Calculated properties

K4Sb2Br3Cl9 in P-1; HSEsol; net spin moment 0.0 Bohr magnetons per atom
MgRbSb in P4/nmm; r²SCAN+rVV10; ΔHf -0.7 eV/atom
BaPbSiO6Se in P1; r2SCAN; calculated density 5.55 g/cm^3; E_hull (compound itself excluded from the hull) 34 meV atom⁻¹; cohesive energy 5.09 eV/atom
SnLiN in R3m; r2SCAN; calculated density 5.03 g/cm^3; E_hull (compound itself excluded from the hull) 59 meV atom⁻¹; cohesive energy 3.44 eV/atom
Al4CO4 in Cc; r2SCAN; net spin moment 0.0 Bohr magnetons per atom
BaCa(CO3)2 in P321; PBE0; ΔHf -2.4 eV/atom
GdCu2I5 in C2/c; r2SCAN; largest local moment 7.00 Bohr magnetons; magnetization 0.29 T; energy gain of the FM state over the most stable alternative spin configuration 0.0 meV per magnetic atom
BiLuCl6 in P21/m; r²SCAN+rVV10; calculated density 5.17 g/cm^3; E_hull (compound itself excluded from the hull) 10 meV atom⁻¹; cohesive energy 3.79 eV/atom
rhombohedral GeTe; r²SCAN+D4; ΔHf 0.0 eV/atom; vs experiment: formation enthalpy -7.8 kcal/mol (298 K)
Mo2TiN2 in R-3m; r2SCAN; net spin moment 0.0 Bohr magnetons per atom
VScFe2O6 in R3; r²SCAN+U; largest local moment 3.98 Bohr magnetons; magnetization 1.32 T
Zr2PTe2 in R-3m; r2SCAN; net spin moment 0.0 Bohr magnetons per atom
LuCCl in C2/m; r²SCAN+rVV10; calculated density 6.71 g/cm^3; E_hull (compound itself excluded from the hull) 91 meV atom⁻¹; cohesive energy 6.01 eV/atom; total density of states (TDOS) at EF 0.21 per eV per atom
Nd2N3 in I-43d; r²SCAN+rVV10; calculated density 7.85 g/cm^3; E_hull (compound itself excluded from the hull) 201 meV atom⁻¹
WTaHfNaO8 in I-4; r2SCAN; calculated density 8.39 g/cm^3; cohesive energy 6.70 eV/atom
VTaTiB6 in R3m; PBE; B0 280 GPa
SnRbCsI6 in P-4n2; r²SCAN+rVV10; calculated density 4.74 g/cm^3; E_hull (compound itself excluded from the hull) -2 meV atom⁻¹; cohesive energy 2.58 eV/atom
AuLaOSe in Cmme; a Pourbaix diagram (r²SCAN, with tabulated energies of ions and oxides); maximum percentage of non-O, non-H atoms lost to dissolution or gas evolution at pH 7 from −0.7 to 0.7 V 67 %; volume of O-bearing solid corrosion products normalised to the parent volume where the parent is least stable in the −0.7 to 0.7 V window at pH 7 0.0; max. ΔG_pbx (pH 7, −0.7 to 0.7 V) 0.44 eV/atom
Sn2Cs2Se2S3 in P-43m; r²SCAN+rVV10; net spin moment 0.0 Bohr magnetons per atom
Pt5P2 in C2/c; PBE; calculated density 14.34 g/cm^3; E_hull (compound itself excluded from the hull) 84 meV atom⁻¹; cohesive energy 5.27 eV/atom; total density of states (TDOS) at EF 0.40 per eV per atom
MnBr3 in R3, transition: Curie; r²SCAN+rVV10 fit to orders, Monte Carlo; TC from Jij fitted to energies of spin configurations 100 K
TaCuSr2O6 in Fm-3m; PBE; largest local moment 0.84 Bohr magnetons; magnetization 0.00 T; energy gain of the FM state over the most stable alternative spin configuration -162 meV per magnetic atom
Sr2MnO4H in P21; r²SCAN+rVV10; calculated direct band gap 1.04 eV
Re2Hf3Si3C in P63/mcm; r2SCAN; calculated density 12.76 g/cm^3; E_hull (compound itself excluded from the hull) 133 meV atom⁻¹; cohesive energy 6.89 eV/atom; total density of states (TDOS) at EF 0.40 per eV per atom
Ag2SeO4 in Fddd; r²SCAN+rVV10; calculated direct band gap 0.74 eV
Mn4KAsSe3 in Cmcm; r²SCAN+rVV10; calculated density 4.48 g/cm^3; E_hull (compound itself excluded from the hull) 31 meV atom⁻¹; cohesive energy 3.76 eV/atom
Sn4RuMg in I4/mcm; PBE; B0 74 GPa
tetragonal CsPb2Br5 in I4/mcm, gap: HSE06, wavelength: 589, thickness: 500; r²SCAN+rVV10 with independent particles and HSE06's gap, at 589 nm; refractive index n at 589 nm (below the direct band gap) 2.25; birefringence Δn at 589 nm for a photon energy below the direct gap 0.100
BiTlO2 in R-3m; r²SCAN+rVV10; ΔHf -1.0 eV/atom
ScNiP in Pnma; HSE06; calculated band gap 0.0 eV
TcBaBr6 in R-3m; r²SCAN+rVV10; volume per atom 31 Å^3/atom
FeLuB4 in Cmmm; r2SCAN; ΔHf -0.6 eV/atom